Computed values

When rhombohedral Ga2Hf5C3 (R-3m) is calculated with MACE-MPA-0 (machine-learned potential), the atomic volume is 15.6 Å3/atom.
When triclinic Cd6HgZn3S2Te8 (P1) is calculated with r²SCAN, the atomic volume is 30.9 Å3/atom.
We ran GGA-PBEsol on monoclinic InMg3Zn4La4 (Pm) and found that its atomic volume is 24.3 Å3/atom.
We ran GGA-PBEsol on monoclinic Cd3Sn2SeTe4 (Cm) and found that its atomic volume is 34.4 Å3/atom.
We ran r²SCAN on trigonal TiSc2C3 (P-3m1) and found that its atomic volume is 11.9 Å3/atom.
We ran r²SCAN on monoclinic SnZrS2Se2 (Cm) and found that its atomic volume is 25.6 Å3/atom.
We ran HSE on rhombohedral AlYB2O6 (R-3) and found that its atomic volume is 9.7 Å3/atom.
When trigonal Sn4TaS6Se4 (P3m1) is calculated with r2SCAN+rVV10, the atomic volume is 23.6 Å3/atom.
We ran GGA-PBEsol on Si3NbHf2N6 (P3m1) and found that its atomic volume is 9.5 Å3/atom.
We ran r²SCAN on monoclinic SbAl7P2As6 (Pm) and found that its atomic volume is 23.1 Å3/atom.
When orthorhombic AlNbHf2 (Cmcm) (-3% axial strain in the [001] direction) is calculated with r²SCAN, the atomic volume is 19.1 Å3/atom.
When rhombohedral Hg3CdS2Te2 (R3m) (-2% axial strain in the [1-100] direction) is calculated with r²SCAN, the atomic volume is 30.5 Å3/atom.
We ran r2SCAN+SOC on Pt5Ga3 (Pbam) and found that its atomic volume is 14.8 Å3/atom. Measurements on Pt5Ga3 (Cmmm) find a volume of 14.74 Å³/atom (diffraction).
We ran GGA-PBEsol on monoclinic ordered Ta0.5Nb0.5C (Cm) and found that its atomic volume is 11.0 Å3/atom.
When trigonal Ag4Au5Sb (P3m1) is calculated with HSE, the atomic volume is 20.8 Å3/atom.
When hexagonal RhMn2N (P-6m2) is calculated with GGA-PBEsol, the atomic volume is 9.8 Å3/atom.
When Cs2U2O7 (C2/m) (+0.75% biaxial strain in the (001) plane) is calculated with vdW-DF2, the atomic volume is 21.4 Å3/atom.
We ran r²SCAN on rhombohedral GeC (R3m) and found that its atomic volume is 11.9 Å3/atom.
When trigonal Ga2AlIn3As3Sb3 (P31m) is calculated with PET-MAD-S 1.6 (machine-learned potential), the atomic volume is 28.8 Å3/atom.
We ran PET-OMAD-S+D3(BJ) (machine-learned potential) on monoclinic Zn3Be2Se3Te2 (Cm) and found that its atomic volume is 21.3 Å3/atom.
When cubic InPtTi6 (Pm-3) (under an applied pressure of 6 GPa) is calculated with SCAN+rVV10, the atomic volume is 15.9 Å3/atom.
When triclinic Al2Ga2PSb3 (P1) (P1 ordered phase, 50% dissimilar pairs) is calculated with GGA-PBEsol, the atomic volume is 26.5 Å3/atom.
When tetragonal PtHfO4 (I4_1md) is calculated with rev-vdW-DF2, the atomic volume is 11.9 Å3/atom.
We ran DFT-LDA on cubic CdSr3O4 (Pm-3m) and found that its atomic volume is 15.3 Å3/atom.
When triclinic Au6TiY (P1) (P1 ordered phase, 67% dissimilar pairs) is calculated with r²SCAN, the atomic volume is 18.4 Å3/atom.
When cubic CuZn3O4 (P-43m) is calculated with GGA-PBEsol, the atomic volume is 11.7 Å3/atom.
We ran rVV10 on triclinic C10H12N2O8S2 (P-1) and found that its atomic volume is 10.3 Å3/atom. As measured, C10H12N2O8S2 (P-1) has a volume of 10.53 Å³/atom (diffraction).
When monoclinic Mg6Te5Se (C2/m) is calculated with r²SCAN, the atomic volume is 25.3 Å3/atom.
When Cs2Cd2PBi (P4mm) is calculated with DFT-LDA, the atomic volume is 31.0 Å3/atom.
We ran rVV10 on C10H14MgN4O8 (P-1) and found that its atomic volume is 9.3 Å3/atom. When it is measured, the volume is 9.69 Å³/atom (293 K, diffraction).
We ran r²SCAN on Zn2OCl2 (Fddd) (+1.5% uniaxial strain along [001]) and found that its atomic volume is 16.9 Å3/atom.
We ran PBEsol+U on cubic TcMnF6 (Fm-3m) (FM ordering) and found that its atomic volume is 16.4 Å3/atom.